According to vdW-DF-cx, monoclinic Hf1 Nb1 S8 Sn2 (space group Cm) has a theoretical band gap of 0.0 eV.
At the HSE06@PBE level, In6Ga6TeS2Se9 (space group P31m) (+2.4% biaxial strain in the (0001) plane) shows a theoretical band gap of 0.7 eV.
According to HSE06@PBE, an ultrathin sheet of Sb2 Te3 has a theoretical band gap of 1.0 eV.
Experimentally, BN (h-BN, P63/mmc) has a band gap of 5.9 eV (approximate). According to HSE03, w-BN has a theoretical band gap of 6.3 eV.
According to vdW-DF-cx, TiMoS2Se2 (space group P3m1) (-0.5% uniaxial strain along [1-100]) has a theoretical band gap of 0.0 eV.
According to GW (G₀W₀@PBE), trigonal ordered ZnS₀.₇₅Se₀.₂₅ (space group P3m1) has a theoretical band gap of 2.8 eV.
According to PBE0@PBE, monoclinic ordered Ge₀.₅Si₀.₅O₂ (space group C2) (ε_biax = +2.4% in the (001) plane, all other strains zero) has a theoretical band gap of 7.0 eV.
According to hybrid DFT (HSE06), trigonal Mo1 S2 Se4 Ti2 (space group P3m1) has a theoretical band gap of 0.0 eV.
According to DFT-PBEsol, rhombohedral C3 Hf2 N1 Ti2 (space group R3m) has a theoretical band gap of 0.0 eV.
According to HSE06@PBE, rhombohedral Ca2 Nb2 O12 Sr1 Zr2 (space group R-3m) has a theoretical band gap of 4.2 eV.
In experiments on BaSrTi2O6 (alloy, Pm-3m), the band gap is 3.46 eV (film, optical absorption edge). According to DFT (r2SCAN), BaSrTi2O6 (space group P4/mmm) (-1.5% biaxial strain in the (110) plane) has a theoretical band gap of 2.2 eV.
At the DFT-PBE level, tetragonal C2 V1 Zr1 (space group P4/mmm) shows a theoretical band gap of 0.0 eV.
At the WC level, a sheet of InTe (on the lattice of InSe) shows a theoretical band gap of 1.1 eV.
At the DFT-PBEsol level, orthorhombic Mg1 S3 Zn2 (space group Imm2) shows a theoretical band gap of 2.4 eV.
At the revPBE level, trigonal N1 Ti1 W1 (space group P3m1) (-3% uniaxial strain parallel to [0001]) shows a theoretical band gap of 0.0 eV.
According to rev-vdW-DF2, WMoSe3Te (space group P3m1) (-1.5% uniaxial strain along [11-20]) has a theoretical band gap of 0.7 eV.
Measurements on Mg0.25Zn0.75O (alloy, P63mc) find a band gap of 3.83 eV (film, optical absorption). At the GW (G₀W₀@PBEsol) level, orthorhombic ordered Mg₀.₂₅Zn₀.₇₅O (space group Amm2) shows a theoretical band gap of 2.5 eV.
According to DFT (LDA), AlGaN2 (space group P3m1) has a theoretical band gap of 1.6 eV.
According to DFT-PBEsol, BaAg2PAs (space group I4mm) has a theoretical band gap of 0.0 eV.
At the DFT (LDA) level, tetragonal SiS2 (space group I-42d) shows a theoretical band gap of 2.8 eV.
At the HSE06@PBE level, an ultrathin sheet of Bi3 Sb1 Te6 (+0.5% equibiaxial in-plane strain) shows a theoretical band gap of 1.3 eV.
At the DFT-PBE level, tetragonal Cd4 S3 Sn1 Te2 (space group I4mm) (at 1 gigapascals) shows a theoretical band gap of 0.0 eV.
As measured, Si0.5Ge0.5 (alloy, amorphous) has an optical gap of 1.43 eV (film, hydrogenated a-Si,Ge:H, about 50 at.% Ge, magnetron sputtered, Tauc plot). According to hybrid DFT (HSE06), orthorhombic ordered Si₀.₅Ge₀.₅ (space group Pmna) has a theoretical band gap of 1.0 eV.
At the DFT-PBEsol level, In3GaAsSb3 (space group Pmm2) (+1.6% uniaxial strain along [010], other dimensions held) shows a theoretical band gap of 0.0 eV.
As measured, VC (Fm-3m) has a band gap of 0 eV (NaCl type, a metal, no gap). At the PW91+SOC level, rock-salt VC (space group Fm-3m) shows a theoretical band gap of 0.0 eV.
According to HSE06@PBE, HfWO5 (space group Pmn21) (-1.2% uniaxial strain along [100]) has a theoretical band gap of 2.6 eV.
According to DFT (r2SCAN), SnSiGe2 (space group R3m) has a theoretical band gap of 0.0 eV.
At the DFT-PBEsol level, tetragonal Hf2 N1 (space group P4₂/mnm) (at 4 gigapascals) shows a theoretical band gap of 0.0 eV.
At the HSE06+D3(BJ)-ATM level, tetragonal Ca1 O6 Ru2 Sr1 (space group I-42m) (+3% uniaxial strain parallel to [110]) shows a theoretical band gap of 0.0 eV.
At the DFT-PBEsol level, Cs2YAgCl6 (space group P4/mmm) (P4/mmm order with 33% unlike pairs) shows a theoretical band gap of 0.3 eV.
According to hybrid DFT (HSE06), rhombohedral Bi1 Se2 Tl1 (space group R-3m) has a theoretical band gap of 0.6 eV.
According to rSCAN, cubic F6 Na1 Ti1 Tl1 (space group F-43m) has a theoretical band gap of 4.0 eV.